DFT results

Formula; Symmetry; Method; Remark; Result; experimental value
cesium tin iodide CsSnI3; Pnma; PBE0; it relaxed far from the starting structure; "lattice parameter along the a axis 8.908 Å; lattice parameter b 12.451 Å; c 8.606 Å"; a = 10.35, b = 4.763, c = 17.684 Å (300 K, X-ray diffraction, on the paper's own axes)
hexagonal HfB2; -; BEEF-vdW, with its ensemble's spread; -; E_form -1.01 eV per atom; formation enthalpy = -335.98 kJ/mol (AlB2 type, 298 K)
orthorhombic BeSiN2; -; revPBE+D3; -; "isotropic shear modulus 180 GPa; orientation-averaged Young's modulus 430 GPa; isotropic transverse contraction ratio 0.194; C11 514 GPa; C12 130 GPa; C13 81.0 GPa"; -
calcite (CaCO3); -; rVV10; -; E_form -2.41 eV per atom; formation enthalpy = -1207 kJ/mol (marble (calcite), 298 K)